Calculated properties

formula  space group  case  method  formation enthalpy [eV per atom]  experimental value
CaPd7Se16O40  P-1  -  HSE06+D3  -0.74  -
Mg2NbN3  C2/m  -  DFT-PBEsol  -1.12  -
Y2MgRh2  Immm  -  DFT-r2SCAN  -0.75  -
V  Im-3m  no spin  r²SCAN+rVV10  0.00  -
CaV3O8  C2/m  -  DFT-HSE06  -2.65  -
La2O2(SO4)  C2/c  -  r²SCAN+rVV10  -3.02  -
Hf2TaN4  Fd-3m  -  DFT-r2SCAN  -1.60  -
Sc7SiS5  Cmcm  -  DFT-r2SCAN  -1.78  -
pyrostilpnite (silver thioantimonite)  -  -  r²SCAN+rVV10  -0.21  Ag3SbS3 (R3c): formation enthalpy -141 kJ/mol, or -0.209 eV per atom (at 298 K, by electromotive force measurements)
Ba2Zn(PO4)2  P-3m1  -  DFT-r2SCAN  -2.72  -
Pb3GeS4  Pm  -  DFT-r2SCAN  -0.54  -
lithium beryllium silicate  Pc  -  r²SCAN+rVV10  -2.87  -